According to PBE, CdIn₂Se₂Te₂ (C2) (+3% [100] uniaxial strain) has a maximum first-shell bond length around tellurium of 2.859 Å and an average transverse strain of -0.753 %. At the revPBE level, Cu shows a volume per atom of 12 Å3/atom. In experiments on Cu (Fm-3m), the volume is 11.50 Å³/atom (diffraction). According to PBE+D3(BJ), Mo₄SSeTe₆ (Pm) (+0.5% [010] uniaxial strain) has a hole effective mass m_h* harmonically averaged over directions of 1.286 m₀, a strain-induced change in total energy of 0.220 meV/atom and a σ_uniaxial (tensile > 0) of 0.691 GPa. At the PET-OMat-S+D3(BJ) (machine-learned potential) level, LuTlPI (R3m) shows a volume per atom of 30 Å3/atom. At the PBE+rVV10L level, Ga4TeSe3 (P3m1) (+2.4% uniaxial strain along [11-20], other dimensions held) (remark: doubtful: the gap is so narrow that the bands may be inverted) shows a hole effective mass m_h* harmonically averaged over directions of 0.101 m₀. At the PBE level, a sheet of Pt3CuSe4 (remark: doubtful) shows a work function φ of 5.4 eV. According to r2SCAN, a two-dimensional structure of InGaSe₂ (+1.5% in-plane biaxial strain) (remark: doubtful) has an E_vac − E_VBM of 6.2 eV. At the r²SCAN+rVV10 level, Pb₃ZrTi₂O₉ (Cmm2) (at 5 gigapascals) shows a calculated energy gap of 2.4 eV. According to WC, L12 FeNi₃ (+0.5% [001] uniaxial strain) has a DOS(E_F) of 0.757 states/eV per atom, a spin polarization around the Fermi energy of -60.56 % and a maximum local spin moment of 2.843 μ_B. In the lab, unstrained FeNi3 (Cu3Au type (L1_2), Pm-3m) shows an ordered moment of 2.97 μB (for Fe, 298 K, neutron diffraction and magnetization). At the MACE-MPA-0 (machine-learned potential) level, Fe₇Pd (Im3̄m) shows a min. optical phonon freq. at Γ (imag. as negative) of 118.5 cm⁻¹. According to LDA, Cs₄InNbBr₁₂ (R3̄m) (remark: doubtful: it includes the strain energy of another functional's geometry) has a formation energy of -1.6 eV per atom. According to SevenNet-0 (machine-learned potential), SrPb₃ (Pm3̄m) (ε_biax = -1% in the (001) plane) has a strain-induced change in total energy of 0.695 meV/atom and a mean in-plane normal stress in the tension-positive convention of -0.359 GPa. At the PBE level, GeSi6C7 (R3m) shows a m_e* of 0.45 m₀. At the PBEsol level, CaMg₁₄Ta (P6̄m2) shows a formation energy of 0.1 eV per atom. According to PBE, tetragonal perovskite SrRuO₃ (I4/mcm) (ε_biax = -1.2% in the (001) plane) has a volume per atom of 12 Å3/atom. When unstrained SrRuO3 (Pnma) is measured, the volume is 12.08 Å³/atom (diffraction). At the PET-MAD-S 1.6 (machine-learned potential) level, zinc-blende GaAs (F-43m) (at 3 GPa) shows a volume per atom of 22 Å3/atom. As measured, GaAs (F-43m) at ambient pressure has a volume of 22.59 Å³/atom (diffraction). According to LDA, cubic BaCl₂ (Fm3̄m) (+0.5% [001] uniaxial strain) has a min. optical phonon freq. at Γ (imag. as negative) of 143.6 cm⁻¹ and a direction-averaged optical dielectric constant of 3.128. At the PBEsol level, Mg₂TlAlCl₈ (Cmmm) shows a volume per atom of 26 Å3/atom. At the PBE+U level, Ba2RuFeO6 (P-3m1) shows a volume per atom of 14 Å3/atom. At the PBEsol level, Ba₂ZrTiO₆ (Fm3̄m) (initial space group R3m) shows a min. optical phonon freq. at Γ (imag. as negative) of 119.1 cm⁻¹. According to PBE, a two-dimensional structure of WSeTe (-2% in-plane biaxial strain) (remark: doubtful) has an EA of 3.8 eV. At the PET-OMat-S (machine-learned potential) level, Fe₂Co₅Ni (P4/mmm) (+1% [001] uniaxial strain) shows a volume per atom of 11 Å3/atom. According to SCAN, HfZrGe2O8 (Amm2) (on the lattice of HfZrTi2O8) (remark: doubtful) has a hole effective mass m_h* harmonically averaged over directions of 1.886 m₀. At the PBEsol level, MgGeZn₂O₄ (Ima2) shows a volume per atom of 13 Å3/atom. At the PBEsol level, RbBe2BO3F2 (R32) (-2.4% biaxial strain in the (0001) plane) shows a unit-cell edge length a of 4.341 Å, a lattice constant c of 20.40 Å, a ρ of 2.996 g/cm3, an average nearest-neighbor distance of 1.602 Å, a shortest F–neighbor distance in the first coordination shell of 1.540 Å and a maximum first-shell bond length around fluorine of 1.540 Å. In experiments on unstrained RbBe2BO3F2 (R32), a = 4.434, c = 19.758 Å (single crystal, X-ray diffraction). At the PBEsol level, NiVAsO₆ (Cc) shows a net magnetic moment μ of 0.2 μB/atom. According to EAM (force field), B2 NiAl (Pm3̄m) has a volume per atom of 13 Å3/atom. In experiments on it, the volume is 11.96 Å³/atom (diffraction). According to PET-OMat-S (machine-learned potential), Y₂Sc₃N₅ (C2/m) has a bulk modulus of 170 GPa. According to SCAN, SnSi3 (R3m) (+3% uniaxial strain along [0001]) has a strain-induced change in total energy of 10.06 meV/atom and a σ_uniaxial (tensile > 0) of 4.594 GPa. At the PBE0@PBE level, a two-dimensional structure of Sn₃PbS₂Se₂ (-1.5% in-plane biaxial strain) shows a calculated energy gap of 2.1 eV. At the PBE level, CdZnSSe (Cm) (under biaxial strain of +3% in the (010) plane, other dimensions fixed) shows an average nearest-neighbor distance of 2.494 Å, a shortest Cd–neighbor distance in the first coordination shell of 2.591 Å and a maximum first-shell bond length around cadmium of 2.742 Å. According to SevenNet-l3i5 (machine-learned potential), GeSb₂S₄ (I4̄m2) has a volume per atom of 24 Å3/atom.